First-principles data

| crystal | symmetry | system | method | cell volume per atom [Å^3/atom] | expt. |
|---|---|---|---|---|---|
| IrNiCu4 | #123 | - | DFT-r2SCAN | 11.8 | - |
| ZrGeO4 | #65 | ε_biax = -0.75% in the (010) plane | DFT-r2SCAN | 11.0 | unstrained ZrGeO4 (I41/a): volume 10.41 Å³/atom (diffraction) |
| InAl3As3Bi | #156 | - | DFT-r2SCAN | 26.4 | - |
| ordered ZnSe0.5Te0.5 | #156 | - | GAM | 28.1 | - |
| Cu8Ga | #139 | - | DFT-r2SCAN | 11.8 | - |
| Cu2CdGeSe2S2 | #1 | - | DFT-r2SCAN | 21.4 | - |
| LaRu2Cu2C | #123 | - | DFT-HSE06 | 15.2 | - |
| Al3B2As5 | #160 | ε_biax = +1.2% in the (10-10) plane | PET-OMat-S (machine-learned potential) | 20.0 | - |